Compound & Space group & Case & Theory & Remark & Result & expt. \\
\hline
CuGaW2O8 & P2 & -3% uniaxial strain along [100], other dimensions held & DFT (PBE) & - & ΔE vs. the undeformed cell 7.922 meV per atom; applied uniaxial stress (σ > 0 for tension) -7.253 GPa & - \\
TaGe & F$\bar{4}$3m & - & WC & - & electronic DOS in a window of about ±0.2 eV centered on the Fermi energy 0.811 states/eV per atom; Fermi velocity averaged over the Fermi surface 3.888 10⁵ m/s & - \\
zinc-blende gallium antimonide & - & -3% biaxial strain in the (111) plane & CHGNet 0.3.0+D3(BJ) (machine-learned potential) & without LO-TO splitting & highest optical phonon frequency at Γ 137 cm⁻¹ & unstrained GaSb (zinc blende, F-43m): highest zone-centre phonon 225.6 cm⁻¹ (Raman scattering) \\
HfTaO$_4$ & Cmmm & - & revPBE & doubtful: it includes the strain energy of another functional's geometry & enthalpy of formation -2.77 eV per atom & - \\
chalcopyrite AgGaSe2 & I-42d & +1.6% uniaxial strain along [100] & DFT (PBEsol) & - & ΔE vs. the undeformed cell 0.673 meV per atom; applied uniaxial stress (σ > 0 for tension) 0.573 GPa & - \\
ScGaN$_2$ & P4/mmm & +1% biaxial strain in the (100) plane & PET-OMAD-S (machine-learned potential) & - & mean atomic volume 10.6 A^3/atom & - \\
Th2S3-type Ti2O3 & Pnma & - & DFT (PBE) & - & mean atomic volume 9.2 A^3/atom & Ti2O3 (R-3c): volume 10.53 Å³/atom (diffraction) \\
GeHf$_2$N$_4$ & R3m & - & SevenNet-0 (machine-learned potential) & - & lowest ω$_{opt}$(Γ) (< 0 if imaginary) 41.19 cm⁻¹ & - \\
BaSrGa$_8$ & C2/m & +2% uniaxial strain along [100] & DFT (PBE) & - & longest Ba bond length in the first coordination shell 3.651 Å; average transverse strain -0.712 % & - \\
InAlSe$_3$ & R32 & - & DFT (LDA) & doubtful: the gap is so narrow that the bands may be crossed or inverted & calculated VBM–CBM gap 0.10 eV & - \\
KAs$_4$O$_6$I & P6/mmm & - & GW (G₀W₀@PBE) & - & calculated E$_g$^dir 4.610 eV & - \\
WZrTiS$_6$ & - & two-dimensional structure & DFT (PBEsol) & - & electronic DOS in a window of about ±0.2 eV centered on the Fermi energy 0.588 states/eV per atom & - \\
GaAl$_3$N$_4$ & P$\bar{4}$3m & -0.8% biaxial strain in the (001) plane & DFT (PBEsol) & - & static dielectric constant 8.8 & - \\
Sr$_3$CaHF$_7$ & Amm2 & - & DFT (PBEsol) & - & a 4.026 Å; lattice parameter b 8.023 Å; lattice parameter c 11.38 Å; mass per unit volume 3.947 g/cm³; average nearest-neighbor distance ⟨d$_{NN}$⟩ 2.419 Å & - \\
GdRu$_2$Ge$_2$ & I4/mmm & - & LDA+SOC & - & electronic DOS in a window of about ±0.2 eV centered on the Fermi energy 0.725 states/eV per atom; largest atomic spin magnetic moment 6.830 μB & - \\
Ag$_7$Cd & Cmmm & +1% biaxial strain in the (010) plane & DFT (LDA) & - & mean atomic volume 16.6 A^3/atom & - \\
BaPtO2 & R-3m & - & DFT (PBE) & - & mean atomic volume 23.9 A^3/atom & - \\
oldhamite (calcium sulfide) & - & - & GW (G₀W₀@LDA) & - & calculated VBM–CBM gap 4.26 eV & band gap 4.5 eV \\
AlSb & F-43m & - & PET-OMAD-S (machine-learned potential) & - & mean atomic volume 29.2 A^3/atom & volume 28.86 Å³/atom (diffraction) \\
PtAg3 & Pm-3m & - & DFT (PBEsol) & - & a 4.008 Å; mass per unit volume 13.38 g/cm³; average nearest-neighbor distance ⟨d$_{NN}$⟩ 2.834 Å; min. Ag–1NN distance 2.834 Å; longest Ag bond length in the first coordination shell 2.834 Å & - \\
In$_2$AlAs$_3$ & P3m1 & - & DFT (PBEsol) & - & a 4.204 Å; lattice parameter c 10.30 Å; mass per unit volume 5.072 g/cm³; average nearest-neighbor distance ⟨d$_{NN}$⟩ 2.540 Å; min. In–1NN distance 2.600 Å; longest In bond length in the first coordination shell 2.639 Å & - \\
europium(II) hydride (EuH$_2$) & Fm$\bar{3}$m & - & PBE+U & - & mean atomic volume 16.0 A^3/atom & EuH2 (Pnma): volume 14.20 Å³/atom (diffraction) \\
SnSi$_5$N$_8$ & Pm & - & PET-OMat-S+D3(BJ) (machine-learned potential) & - & enthalpy of formation -0.95 eV per atom & - \\
SnPbGe$_2$ & Pmn2$_1$ & -2% biaxial strain in the (001) plane & DFT (r2SCAN) & - & a 4.315 Å; lattice parameter b 8.643 Å; lattice parameter c 6.352 Å; mass per unit volume 6.605 g/cm³; average nearest-neighbor distance ⟨d$_{NN}$⟩ 2.659 Å; min. Pb–1NN distance 2.711 Å & - \\